Calculated properties

Calculations on c-boron nitride (110) (5.1 Å film) with DFT (LDA) yield an ionisation energy of 6.72 eV.

Calculations on the (11-20) surface of Ga5PAs4 [R3m] (8.1 Å film) with DFT (PBE) yield an ionisation energy of 5.03 eV.

Calculations on the (100) surface of SnGeO4 [P-421m] (9.2 Å film) with PBE0@PBE yield an ionisation energy of 9.81 eV.

Calculations on K₂PdC₂ (112̄0) [P3̄m1, no. 164] (5.2 Å film) with DFT (PBE) yield an ionisation energy of 1.71 eV.

With hybrid DFT (HSE06), we obtain for Mg₃SSeTe (100) [Imm2, no. 44] (10.7 Å film) an ionisation energy of 6.05 eV.

Calculations on the (11-20) surface of alpha-GeTe [R3m] (16.6 Å film) with DFT (PBEsol) yield an ionisation energy of 4.69 eV.

Calculations on GaAl₃Sb₄ (112̄0) [R3m, no. 160] (4.4 Å film) with BLYP+D3 yield an ionisation energy of 4.58 eV.

Calculations on the (110) surface of Cd2V2O7 [C2/m] (5.5 Å film) with DFT (PBE) yield an ionisation energy of 7.25 eV.

Calculations on a free-standing 2D crystal of As₂Se₃ (arsenic triselenide) [C2/m, no. 12] (4 layers) with PBE+D3(BJ) yield an ionisation energy of 5.10 eV.

Calculations on wurtzite indium arsenide (112̄0) (8.7 Å film) with rev-vdW-DF2 yield an ionisation energy of 5.25 eV. Measurements on InAs (F-43m) find an ionisation energy of 5.31 eV (photothreshold).

With revPBE, we obtain for the (001) facet of galena (lead sulfide) [Fm3̄m, no. 225] (8.8 Å film) an ionisation energy of 4.23 eV. Experiment gives PbS (Fm-3m) an ionisation energy of 5 eV (photoemission threshold).

With DFT (PBE), we obtain for Mg₃ZnO₄ (112̄0) [R3̄m, no. 166] (4.5 Å film) an ionisation energy of 4.35 eV.

With DFT (LDA), we obtain for Cd₂HgS₂Te (112̄0) [P3m1, no. 156] (8.6 Å film) an ionisation energy of 5.77 eV.

Calculations on a thin (101̄0)-oriented layer of ZnO (zinc oxide) (about 14 Å thick, with Cd for the outermost Zn) with DFT (PBE) yield an ionisation energy of 4.99 eV.

Calculations on the (010) surface of Ge2BiSbTe5 [Cm] (6.1 Å film) with DFT (r2SCAN) yield an ionisation energy of 4.72 eV.

Calculations on a free-standing 2D crystal of beta-magnesium chloride [P3̄m1, no. 164] (4 layers) with r2SCAN+D3(BJ) yield an ionisation energy of 8.43 eV.

Calculations on InGaSb₂ (100) [Pmn2₁, no. 31] (8.9 Å film) with hybrid DFT (HSE06) yield an ionisation energy of 4.96 eV.

Calculations on a substitutional Si dopant in a sheet of C (carbon) (under +3.2% of biaxial strain in its plane, 1 in 32) with DFT (LDA) yield an ionisation energy of 4.72 eV.

Calculations on a sheet of In2SeS [P63mc] (2 layers) with HSE06@PBE (remark: doubtful) yield an ionisation energy of 6.48 eV.

With HSE06@PBE, we obtain for BaCa₂S₃ (112̄0) [P3̄m1, no. 164] (4.1 Å film) an ionisation energy of 5.33 eV.

Calculations on MgCd₃O₄ (010) [Amm2, no. 38] (13.0 Å film) with hybrid DFT (HSE06) (remark: doubtful: the cells may differ in a second way, such as a distortion that only some of them made, so their differences needn't come from the stated change) yield an ionisation energy of 6.34 eV.

Calculations on chalcopyrite silver gallium selenide (110) (4.2 Å film) with PBE0@PBE yield an ionisation energy of 7.08 eV.

Calculations on Ga₃AlAs₄ (112̄0) [P3m1, no. 156] (8.1 Å film) with DFT (PBEsol) yield an ionisation energy of 5.22 eV.

With DFT (PBE), we obtain for calcium carbide-II (010) (4.1 Å film) an ionisation energy of 5.83 eV.

With DFT (LDA), we obtain for a free-standing 2D crystal of 2H beta-gallium selenide (1 layer) an ionisation energy of 6.06 eV. As measured, GaSe (P-6m2) has an ionisation energy of 5.4 eV (ultraviolet photoemission in ultrahigh vacuum).

Calculations on the (0001) facet of GaP (gallium phosphide) [R3̄m, no. 166] (6.3 Å film) with r2SCAN+D3(BJ) yield an ionisation energy of 4.72 eV. As measured, GaP (F-43m) has an ionisation energy of 6.05 eV.

With DFT (PBEsol), we obtain for a (001) film of HfO2 (about 8 Å thick, with Se for the outermost O) an ionisation energy of 5.81 eV.

With HSE06@PBE, we obtain for the (010) facet of SiO₂ (silica) [Cc, no. 9] (12.8 Å film) an ionisation energy of 7.66 eV. In experiments on SiO2 (amorphous), the ionisation energy is 9.4 eV.

Calculations on a neutral O vacancy (site 1 of 5) in a sheet of Nb2O5 (28-atom cell) with DFT (PBE) yield an ionisation energy of 6.48 eV.

Calculations on Ruddlesden-Popper Ba₂ZrO₄ (001) (13.4 Å film) with DFT (PBEsol) yield an ionisation energy of 3.87 eV.

With PBE0@PBE, we obtain for BaLaGaO₄ (100) [I4mm, no. 107] (6.0 Å film) an ionisation energy of 5.39 eV.

Calculations on a neutral Bi-on-Te antisite defect (next to 4 Bi and 2 Sb) in a sheet of BiSbSe₂Te (20-atom cell) with PBE0@PBE yield an ionisation energy of 5.99 eV.